Calculations on Fe₂Al₃ (P-3m1) with MACE-MPA-0 (machine-learned potential) (remark: not the ground state) yield a heat of formation of -0.2 eV atom⁻¹. With r2SCAN meta-GGA, we obtain for BaEuIrZn₆ (P3m1) (same cell size and shape as BaCaIrZn₆) a D(E) averaged from about 0.2 eV below to about 0.2 eV above EF of 0.544 states/eV per atom, a spin polarization near EF of 19.70 % and a max. atomic spin moment ms of 6.861 Bohr magnetons. Calculations on VGeO₄ (Pmmn) with DFT (PBEsol) yield an atomic volume of 10 Å^3/atom. Calculations on Sb₅Ga₂P₆As (R3m) with SevenNet-l3i5 (machine-learned potential) yield an atomic volume of 29 Å^3/atom. With DFT (PBEsol), we obtain for Ga4PAsSb2 (Amm2) (at 1.5 GPa) an atomic volume of 24 Å^3/atom. Calculations on C₄HClN₂S₂ (P2₁/c) (under 0.5 GPa) with r²SCAN+D3(BJ) (remark: without LO-TO splitting) yield a highest optical phonon frequency at Γ of 3171 cm-1. Calculations on SnSiGe₂ (Pmm2) with SCAN yield a calculated electronic band gap of 0.0 eV. With HSE06 hybrid DFT, we obtain for Pt₂Al (P6₃/mmc) a heat of formation of -1.0 eV atom⁻¹. In experiments on Pt2Al (Pmma), the formation enthalpy is -264 kJ/mol, or -0.9121 eV/atom (quoted from the de Boer 1988 and Pretorius 1991 compilations). With r2SCAN meta-GGA, we obtain for In₃Ga₄AlP₈ (Pm) (+6.75% shear, axes [100] and [010]) a mh* (harmonic average over directions) of 0.234 m0, a ΔE vs. the undeformed cell of 9.978 meV per atom and a shear stress of 2.124 GPa. Calculations on SrLiSeF (P4/nmm) with HSE06 hybrid DFT yield a calculated minimum direct band gap of 4.134 eV. With r2SCAN meta-GGA, we obtain for ZnGeAs₂ (Ama2) an atomic volume of 23 Å^3/atom. In experiments on ZnGeAs2 (I-42d), the volume is 22.40 Å³/atom (diffraction). Calculations on Cu₂SnZnO₄ (P2/m) (under 16 GPa) with PET-OMAD-S (machine-learned potential) yield an atomic volume of 11 Å^3/atom. Calculations on V3Ni (Pm-3n) (-3% uniaxial strain along [111], other dimensions held) with r2SCAN meta-GGA yield a D(E) averaged from about 0.2 eV below to about 0.2 eV above EF of 1.333 states/eV per atom, a ΔE vs. the undeformed cell of 12.24 meV per atom and an applied uniaxial stress (σ > 0 for tension) of -10.59 GPa. With DFT (PBEsol), we obtain for Ag₄SiGeS₆ (P1) (-2% [100] uniaxial strain) a calculated electronic band gap of 0.8 eV. With DFT (PBEsol), we obtain for Yb₂O₂S (P-3m1) (under 12 GPa) a conduction-band effective mass of 0.63 m0. With r2SCAN meta-GGA, we obtain for Ca2Pd2Sn3Pb (Cm) an avg. NN distance at the Pb site (7 neighbors) of 3.098 Å.